Computed values

According to DFT-PBE, Na2Zn (space group #140) has a V/N of 27.3 Å³ per atom. At the DFT-PBE level, CuAl2-type CrSb2 (space group #140) (collinear AFM, moments changing sign from one (110) plane to the next) shows a density of electronic states g(E) within roughly 0.4 eV on either side of the Fermi level of 0.657 states/eV per atom, a max. atomic spin moment ms of 2.424 Bohr magnetons and an energy relative to the FM-initialized state of 7.81 meV per Cr atom. Experiment gives CrSb2 (marcasite, Pnnm) an ordered moment of 1.94 μB (for Cr, neutron diffraction). According to PET-MAD-S 1.6 (machine-learned potential), ferroelectric LiNbO3 (space group R3c) (-1.2% biaxial strain in the (11-20) plane) has a strain energy of 2.228 meV atom⁻¹ and a direction-averaged in-plane stress σip (positive for tension) of -2.926 GPa. According to MACE-MPA-0 (machine-learned potential), HfNiPb5 (space group #123) has a V/N of 26.1 Å³ per atom. According to rev-vdW-DF2, WMo3Se4Te4 (space group Pm) has a V/N of 23.0 Å³ per atom. At the optB88-vdW level, 3C-SiC (space group F-43m) shows a V/N of 10.5 Å³ per atom. Measurements on SiC (F-43m) find a volume of 10.35 Å³/atom (diffraction). According to MACE-MPA-0 (machine-learned potential), MnGa4 (space group Im-3m) (+3.6% biaxial strain in the (001) plane, other dimensions held) has a strain energy of 23.17 meV atom⁻¹ and a direction-averaged in-plane stress σip (positive for tension) of 5.224 GPa. According to hybrid DFT (HSE06), ordered GeS0.5Se0.25Te0.25 (space group #8) (remark: doubtful: it includes the strain energy of another functional's geometry) has a total energy with respect to the Pm configuration with 22% unlike-atom pairs of -3.484 meV atom⁻¹. According to DFT-PBEsol, CuZnSSe (space group #156) ((10-10) plane strained biaxially by +2%, remaining dimensions unchanged) has a density of electronic states g(E) within roughly 0.2 eV on either side of the Fermi level of 0.506 states/eV per atom and a Fermi velocity averaged over the Fermi surface of 3.706 10⁵ m/s. According to DFT-PBEsol, ZrNbN2 (space group Pmm2) (on the lattice of TaNbN2) has an average nearest-neighbour interatomic distance of 2.193 Å and a Zr-site bond length averaged over the 6 nearest neighbours of 2.242 Å. According to DFT (r2SCAN), Mg2PbZrO6 (space group #225) has a density ρ of 5.260 g/cc, an average nearest-neighbour interatomic distance of 2.216 Å, an a-axis lattice constant of 8.240 Å and a Mg-site bond length averaged over the 12 nearest neighbours of 2.913 Å. At the r²SCAN+SOC level, ZrReS4 (space group #187) ((0001) in-plane biaxial strain of -0.5%) shows a computed energy gap of 0.00 eV. At the DFT-PBE level, Mg2ZnO3 (space group #15) shows a density ρ of 4.580 g/cc, an average nearest-neighbour interatomic distance of 2.119 Å, an a-axis lattice constant of 5.245 Å, a unit cell dimension b of 9.064 Å, a c-axis lattice parameter of 5.249 Å and a cell angle beta (conventional cell) of 109.7 °. At the DFT-PBE level, Cs4BaBr6 (space group R-3c) (+2.4% uniaxial strain along [11-20]) shows a V/N of 48.1 Å³ per atom. According to PET-OMat-S (machine-learned potential), rocksalt ScS (space group #225) ((111) in-plane biaxial strain of +4.5%) (remark: without LO-TO splitting) has a highest-frequency Γ mode without LO–TO splitting of 282 cm-1. At the DFT-PBE level, In2GaP3 (space group #44) shows a V/N of 24.5 Å³ per atom. At the SevenNet-l3i5 (machine-learned potential) level, ScLu2AlO6 (space group #146) shows a bulk modulus of 170 GPa. At the DFT-PBEsol level, an isolated sheet of CdSn3O4 shows a conduction-band effective mass of 3.06 m0. According to PET-OMat-S (machine-learned potential), Cd2SSe (space group I212121) (+2% biaxial strain in the (001) plane, other dimensions held) has a strain energy of 6.872 meV atom⁻¹ and a direction-averaged in-plane stress σip (positive for tension) of 1.883 GPa. At the DFT-PBE level, TiNbCN (space group P4/mmm) shows a V/N of 10.4 Å³ per atom. At the SevenNet-0 (machine-learned potential) level, PbZn2Ge2 (space group #139) shows an enthalpy of formation of 0.09 eV/atom. According to GFN1-xTB (tight binding), ordered WS0.75Se1.25 (space group #156) (ordering with P3m1 symmetry, 10% of pairs unlike) has a V/N of 18.1 Å³ per atom. According to MACE-MPA-0 (machine-learned potential), BaSr2Ru3O9 (space group #123) ([100] axis strained uniaxially by -2%) has a V/N of 12.8 Å³ per atom. According to SevenNet-l3i5 (machine-learned potential), SrPbTi2O6 (space group #25) has an enthalpy of formation of -2.73 eV/atom.